DFT-r2SCAN gives LiMnTaS<sub>3</sub> (lithium manganese tantalum sulfide) in P3m1 a net magnetization of 0.00 μB/atom.
DFT-HSE06 predicts that CaAuOF in R3m has a theoretical smallest direct band-gap energy E<sub>g</sub>,dir of 4.17 eV.
DFT-r2SCAN predicts that SiBCP in R3m has a net magnetization of 0.00 μB/atom.
r2SCAN+rVV10 gives In<sub>2</sub>BiSe (indium bismuth selenide) in R-3m (non-spin-polarized) a cell volume per atom of 27.3 Å³/atom.
Experiment gives Pd3Tl (I4/mmm) a volume of 16.11 Å³/atom (diffraction). DFT-r2SCAN gives Pd<sub>3</sub>Tl intermetallic in P6<sub>3</sub>/mmc a cell volume per atom of 16.6 Å³/atom.
DFT-r2SCAN predicts that Mg<sub>3</sub>Mo intermetallic in P-1 has a mass density of 3.38 g cm⁻³, a formation energy ΔE<sub>cp</sub> relative to the most competing phases of 67 meV atom⁻¹, a cohesive energy per atom of 2.62 eV atom⁻¹ and a total density of states (TDOS) at E<sub>F</sub> of 0.43 per eV per atom.
DD-RSH-CAM gives magnesium cyanamide in Cmcm a theoretical VBM–CBM gap of 6.33 eV.
DFT-r2SCAN gives Fe<sub>4</sub>CoAl<sub>5</sub> intermetallic in P4/m a net magnetization of 0.00 μB/atom.
r2SCAN+rVV10 predicts that Ni<sub>3</sub>PdSb<sub>3</sub> (nickel palladium antimonide) in P-3m1 has a maximum local magnetic moment of 0.73 μB and an absolute spin polarisation at the Fermi level of 12 %.
r2SCAN+rVV10 gives ScGe3As5 in R3m a cell volume per atom of 22.7 Å³/atom.
PBEsol+DMFT at 600 K with a fixed double counting, paramagnetic gives K<sub>2</sub>VMnH<sub>6</sub> (potassium vanadium manganese hydride) in Fm-3m (double counting: fixed, kelvin: 600) a DMFT bandgap E<sub>g</sub> in the PM phase of 0.9 eV, a max. long-lived local moment m<sub>z</sub> (DMFT, PM phase) of 4.30 μB and a largest DMFT instantaneous on-site magnetic moment (z component) of 4.36 μB.
r2SCAN+DMFT at 600 K, paramagnetic gives V2SiO4 in Fd-3m (double counting: following, bands: r2scan, kelvin: 600) a max. long-lived local moment m<sub>z</sub> (DMFT, PM phase) of 2.87 μB.
r2SCAN+rVV10 predicts that ordered LaSb<sub>0.8</sub>P<sub>0.2</sub> in P-3m1 has a net magnetization of 0.00 μB/atom.
DFT-r2SCAN gives Mn<sub>2</sub>Ni<sub>2</sub>SiAs in Pmc2<sub>1</sub> a bulk modulus B of 135 GPa.
DFT-r2SCAN gives CaZnSnN<sub>2</sub> (calcium zinc tin nitride) in R-3m an enthalpy of formation of -0.47 eV atom⁻¹.
hybrid HSE06, at 300 K with vibrations gives ZnWN<sub>2</sub> (zinc tungsten nitride) in R3m a HSE06 equilibrium volume at room temperature with phonon contributions of 10.52 Å³/atom.